DFT results

We ran DFT (r2SCAN) on a neutral Mn vacancy in ScMn4Al8 in I4/mmm (26-atom cell) and found that its average outward movement of the atoms coordinating the defect site is 0.009 Å and its maximum host-atom displacement is 0.108 Å.
We ran DFT (LDA) on Cs3RbBa4As2Sb2 in I4mm and found that its effective mass of electrons is 0.22 m_e.
When neutral Ni$_{\mathrm{Si}}$ (next to 2 Co, 5 Ni and 6 Si) in CoNi$_3$Si$_4$ in No. 146 (periodic cell with 32 atoms) is calculated with DFT-PBEsol, the DOS within ~0.4 eV of E$_F$ is 0.358 states/eV per atom.
We ran hybrid DFT (HSE06) on a neutral Cu vacancy (next to 9 Cu and 4 Pt) in PtAgCu3 in I4mm (45-atom cell) and found that its DOS within ~0.4 eV of E$_F$ is 0.250 states/eV per atom.
When a neutral C interstitial in TiIrGe in Pnma (24-atom cell) is calculated with r²SCAN+SOC, the DOS within ~0.4 eV of E$_F$ is 0.573 states/eV per atom.
We ran DFT (r2SCAN) on InAl3N3P in P3m1 and found that its DOS within ~0.4 eV of E$_F$ is 0.062 states/eV per atom.
When Sb$_{\mathrm{Se}}$ in Cd$_2$SeTe in No. 26 (1-in-8 replacement) is calculated with DFT-PBEsol (remark: doubtful: the moment doesn't fit the electron count, so bands are partly filled on this k-mesh), the total magnetic moment per cell is 0.500 μB and the largest single-site spin moment (m$_{max}$) is 0.112 μB.
When Cr$_3$W in No. 12 is calculated with TM, the calculated energy gap is 0.00 eV.
We ran rVV10 on a 2D sheet of TiTe$_2$ in No. 186 (thickness of 4 layers) (remark: doubtful: the result may have an error that comes from the set-up or the analysis) and found that its WF is 5.05 eV. In the lab, TiTe2 (1T-CdI2 type, P-3m1) shows a work function of 5.5 eV ((001) face, very-low-energy electron diffraction).
We ran DFT-PBEsol on neutral Zn$_{\mathrm{i}}$ in Cd$_3$ZnS$_4$ in No. 38 (32 atoms per supercell, pure elements as reference) and found that its energy of formation is 2.17 eV.
We ran HISS on a 2D sheet of VPt$_2$S$_4$Te$_2$ in No. 12 (layer count 1) (remark: doubtful) and found that its DOS within ~0.2 eV of E$_F$ is 0.155 states/eV per atom, its spin polarisation in the vicinity of the Fermi level is 80.77 % and its largest single-site spin moment (m$_{max}$) is 1.610 μB.
We ran DFT (r2SCAN) on B$_{\mathrm{C}}$ (site 2 of 4) in NaC$_4$N$_3$ in No. 2 (6.25% B doping) and found that its total magnetic moment per cell is 1 μB and its largest single-site spin moment (m$_{max}$) is 0.228 μB.
When TaCo$_2$Ni(100) surface in No. 119 (thickness t = 5.4 Å) is calculated with vdW-DF-cx, the total magnetic moment per atom is 0.41 Bohr magnetons per atom.
When CaIrGa$_3$(100) surface in No. 107 (thickness t = 8.4 Å) is calculated with r²SCAN-L, the calculated energy gap is 0.00 eV.
When the (110) surface of In3Se2S2 in C2/m (11.1 Å film) is calculated with BEEF-vdW, the calculated energy gap is 0.00 eV.
We ran optPBE-vdW on neutral V$_{\mathrm{Na}}$ in NaTlS$_3$ in No. 8 (periodic cell with 30 atoms) and found that its calculated largest energy gap near the Fermi level is 1.103 eV and its calculated HOMO-LUMO energy gap ΔE$_{HL}$ is 0.000 eV.
When CaPdCuGa(11$\bar{2}$0) surface in No. 160 (thickness t = 4.3 Å) is calculated with DFT (r2SCAN), the surface formation energy is 1.05 J/m2.
When Co$_2$Pt$_3$Ni(0001) surface in No. 164 (thickness t = 19.3 Å) is calculated with DFT (r2SCAN), the total magnetic moment per atom is 0.96 Bohr magnetons per atom.
When AuGa(100) surface in No. 62 (thickness t = 9.1 Å) is calculated with DFT (r2SCAN) (remark: doubtful), the DOS within ~0.2 eV of E$_F$ is 0.341 states/eV per atom.
When Fe substituting for Pt in a sheet of PtS2 (8.33% Fe) is calculated with HSEsol, the total magnetic moment per cell is 2 μB and the largest single-site spin moment (m$_{max}$) is 2.486 μB.
We ran PET-OMat-S (machine-learned potential) on HfPd$_2$Cu in No. 123 and found that its G$_H$ is 48.91 GPa, its Hill Young's modulus E$_H$ is 132.5 GPa, its c$_{11}$ is 186.3 GPa, its c$_{12}$ is 157.6 GPa, its c$_{13}$ is 99.26 GPa and its c$_{33}$ is 289.3 GPa.
When neutral I$_{\mathrm{i}}$ in Y$_6$RuI$_{10}$ in No. 2 (periodic cell with 34 atoms) is calculated with hybrid DFT (HSE06) (remark: doubtful: the cells may be in different spin or electronic states, so their differences needn't come from the stated change), the calculated largest energy gap near the Fermi level is 1.001 eV and the calculated HOMO-LUMO energy gap ΔE$_{HL}$ is 0.490 eV.
When the (100) surface of CoPdP in P4/nmm (7.1 Å film) is calculated with DFT (r2SCAN) (remark: doubtful), the DOS within ~0.2 eV of E$_F$ is 0.547 states/eV per atom.
We ran PET-MAD-S 1.6 (machine-learned potential) on Sc$_6$Cu$_5$Zn(010) surface in No. 65 (thickness t = 6.8 Å) and found that its surface formation energy is 1.47 J/m2.
When PtSn$_4$(100) surface in No. 125 (thickness t = 9.7 Å) is calculated with BEEF-vdW (remark: doubtful: it includes the strain energy of another functional's geometry), the surface formation energy is 0.58 J/m2.
When the (001) surface of EuCrO3 in Pnma (8.0 Å film) is calculated with DFT-PBEsol (remark: not the ground state; doubtful: a label or description may not fit the structure that was computed), the WF is 4.27 eV.
We ran AM05 on neutral V$_{\mathrm{Y}}$ in LaYAl$_2$ in No. 225 (periodic cell with 32 atoms) and found that its DOS within ~0.4 eV of E$_F$ is 0.535 states/eV per atom.
When HfNb$_5$C$_4$ in No. 12 is calculated with HSEsol, the calculated energy gap is 0.00 eV.
We ran DFT (r2SCAN) on WCo$_3$(100) surface in No. 59 (thickness t = 8.1 Å) and found that its nearest-neighbor distance averaged over all atoms is 2.446 Å, its geometric slab thickness excluding atomic radii is 6.213 Å and its smallest interatomic separation is 2.417 Å.
We ran hybrid DFT (HSE06) on CdO in No. 223 and found that its cell parameter a is 6.245 Å, its crystal density is 5.254 g/cm^3, its nearest-neighbor distance averaged over all atoms is 2.208 Å and its smallest interatomic separation is 2.208 Å. Measurements on CdO (rock-salt, Fm-3m) find a density of 8.15 g/cm³.
When Sb substituting for S (next to 6 Mg) in MgPbSSe in P-6m2 (1 in 8) is calculated with r²SCAN+rVV10 (remark: doubtful: the moment doesn't fit the electron count, so bands are partly filled on this k-mesh), the total magnetic moment per cell is 0.889 μB and the largest single-site spin moment (m$_{max}$) is 0.316 μB.
We ran DFT-PBEsol on Nb$_6$CP$_2$(110) surface in No. 12 (thickness t = 6.3 Å) and found that its WF is 3.72 eV.